Calculated properties

Within GGA-PBEsol, Fe$_{3}$Si (No. 223) is found to have a DOS near E$_{F}$ (about ±0.2 eV) of 0.816 states/eV per atom, a spin polarisation of the electronic states near the Fermi level of 0.55 %, a Hill shear modulus of 103.3 GPa, a Young's modulus E in the Hill approximation of 264.4 GPa, a c$_{11}$ of 400.7 GPa and a c$_{12}$ of 100.3 GPa. Experiment gives Fe3Si (Fm-3m) a shear modulus of 88 GPa (experimental value quoted from Rausch and Kayser) and a Young's modulus of 203.07 GPa.

Within GGA-PBEsol, Sb$_{2}$GaP$_{3}$ (No. 187) is found to have a DOS near E$_{F}$ (about ±0.2 eV) of 0.351 states/eV per atom.

MoWGe$_{2}$Si$_{2}$ (No. 123) was studied in r²SCAN, where its DOS near E$_{F}$ (about ±0.2 eV) equals 0.101 states/eV per atom.

SrCdRuO4 (I4mm) was studied in GGA-PBEsol, where its DOS near E$_{F}$ (about ±0.2 eV) equals 0.454 states/eV per atom, its spin polarisation of the electronic states near the Fermi level equals 8.32 % and its highest spin magnetic moment among all atomic sites equals 0.087 μ_B.